Computed values

compound	symmetry	case	experiment	theory	remark	result
Au$_{9}$HgSn$_{2}$	C2, No. 5	-	-	PBEsol	-	calculated band gap 0.00 eV
La$_{2}$Pd$_{2}$Bi	P4/mbm, No. 127	-	-	PBEsol	-	density of states N(E) averaged over approximately E$_{F}$ ± 0.2 eV 0.673 states/eV per atom
La2FeTiO6	P4/mmm	at 6 GPa	-	PBE	-	calculated band gap 0.00 eV
Mg$_{2}$Sn$_{2}$SiO$_{8}$	C2/m, No. 12	-	-	PBE	-	volume 11.8 Å^3/atom
BeHgS2	R3m	-	-	MACE-MPA-0 (machine-learned potential)	-	formation energy from the elements -0.44 eV atom⁻¹
CoIr$_{3}$Si$_{4}$	Pm, No. 6	-	-	PBE	-	density of states N(E) averaged over approximately E$_{F}$ ± 0.2 eV 0.384 states/eV per atom
Ba2HfPbO6	P4/mmm	-	-	MACE-MPA-0 (machine-learned potential)	without LO-TO splitting	ω$_{max}$(Γ) 645 1/cm
CdZnSn2O6	R3	+1.2% shear strain between [0001] and [11-20]	-	PBE	-	electron effective mass m* 0.16 m0
BaLaSi$_{4}$	P2/m, No. 10	-	-	WC	-	volume 22.9 Å^3/atom
rock-salt ScS	Fm-3m	+2% biaxial strain in the (001) plane, other dimensions held	-	r2SCAN	without LO-TO splitting	ω$_{max}$(Γ) 318 1/cm
Cs$_{4}$BiNbBr$_{12}$	R-3m, No. 166	-	-	HSE06@PBE	-	calculated band gap 1.60 eV
lead metaantimonate	P-31m, No. 162	under 1.5 GPa pressure	PbSb2O6 (P-31m) at ambient pressure: refractive index = 2.092 (at 589 nm, in the basal plane, immersion in Cargille liquids)	PBE	-	wavenumber of the lowest-lying optical phonon at the Brillouin zone centre (negative if imaginary) 74.94 1/cm; direction-averaged optical dielectric constant 4.461; directionally averaged long-wavelength refractive index 2.112; optical anisotropy Δn (n$_{e}$ − n$_{o}$) -0.050
GaZnInO$_{4}$	R3m, No. 160	-	-	PBEsol	doubtful	harmonic mean of the directional hole effective masses 1.048 m0
Hf4Se3S5	Cm	Cm order with 50% unlike pairs	-	PET-OMAD-S (machine-learned potential)	doubtful: it includes the strain energy of another functional's geometry	relative energy taking the Cm atomic ordering with 58% unlike-species pairs as zero -0.626 meV per atom
CuCoTiO$_{4}$	Imma, No. 74	ε$_{biax}$ = -0.5% in the (001) plane	-	PBEsol	-	volume 9.8 Å^3/atom
W$_{6}$C$_{5}$	C2/m, No. 12	-	-	r2SCAN	doubtful: it includes the strain energy of another functional's geometry	formation energy from the elements 0.10 eV atom⁻¹
GeBi$_{2}$Te$_{4}$	-	2D sheet	-	PBE	doubtful	electron affinity (EA) 4.14 eV
MgZnO$_{2}$	Pmm2, No. 25	-	-	PBEsol	without LO-TO splitting	ω$_{max}$(Γ) 595 1/cm
Cs$_{2}$SiCl$_{2}$F$_{4}$	I4/mmm, No. 139	under biaxial strain of +1% in the (110) plane, other dimensions fixed	-	rSCAN	-	calculated band gap 6.05 eV
ZrTa$_{2}$C$_{3}$	C2/m, No. 12	ordered C2/m structure	-	r2SCAN	doubtful: it includes the strain energy of another functional's geometry	configurational energy (Immm ordering taken as zero) -11.32 meV per atom
AuGaO$_{2}$	P6$_{3}$/mmc, No. 194	-	-	PET-OMAD-S (machine-learned potential)	-	volume 11.9 Å^3/atom
SiMo$_{4}$Ge$_{7}$	Pm, No. 6	ε$_{biax}$ = -0.5% in the (001) plane	-	PBE	-	density of states N(E) averaged over approximately E$_{F}$ ± 0.4 eV 0.148 states/eV per atom; ΔE vs. the undeformed cell 0.875 meV per atom; mean in-plane stress σ$_{∥}$ (positive = tensile) -1.738 GPa
GdPt$_{2}$AgZn$_{2}$	Imm2, No. 44	-	-	PET-OMat-S (machine-learned potential)	-	volume 17.6 Å^3/atom
Na$_{5}$MnO$_{4}$	Pmn2$_{1}$, No. 31	spin polarization neglected	-	PBE	-	total energy relative to the ferromagnetically initialized calculation 1669 meV per Mn atom
Ca3La3Sn2	Pmmm	-4.5% biaxial strain in the (001) plane	-	SCAN	-	density of states N(E) averaged over approximately E$_{F}$ ± 0.2 eV 0.873 states/eV per atom
Ga$_{2}$AlBAs$_{4}$	P3m1, No. 156	uniaxially strained by -4.5% along [1-100], zero transverse strain	-	PET-OMAD-S (machine-learned potential)	-	ΔE vs. the undeformed cell 17.52 meV per atom; uniaxial normal stress (compression negative) -6.286 GPa
Mg3Zn5Te8	Pm	-	-	HSE06@PBE	-	calculated minimum direct band gap 2.204 eV
Hf$_{2}$SnGeO$_{8}$	Cmmm, No. 65	ε$_{biax}$ = +0.5% in the (001) plane	-	MACE-MPA-0 (machine-learned potential)	-	ΔE vs. the undeformed cell 0.566 meV per atom; mean in-plane stress σ$_{∥}$ (positive = tensile) 1.514 GPa
Ti$_{3}$Nb$_{2}$N$_{5}$	R-3m, No. 166	under biaxial strain of -3.6% in the (10-10) plane, other dimensions fixed	-	PET-MAD-S 1.6 (machine-learned potential)	-	ΔE vs. the undeformed cell 52.95 meV per atom; mean in-plane stress σ$_{∥}$ (positive = tensile) -25.81 GPa
YVCu$_{2}$Si$_{4}$	P4mm, No. 99	-	-	PET-MAD-S 1.6 (machine-learned potential)	-	Voigt–Reuss–Hill shear modulus 71.12 GPa; polycrystalline Young's modulus (Hill) 177.3 GPa; elastic stiffness constant C$_{11}$ 178.8 GPa; elastic stiffness constant C$_{12}$ 85.48 GPa; elastic stiffness constant C$_{13}$ 84.62 GPa; elastic stiffness constant C$_{33}$ 182.5 GPa
ScGaInAlO6	Cm	+0.8% uniaxial strain along [010]	-	PBE	-	electron effective mass m* 0.34 m0
LuMn3CoC	P6/mmm	-	-	PBE	-	formation energy from the elements -0.09 eV atom⁻¹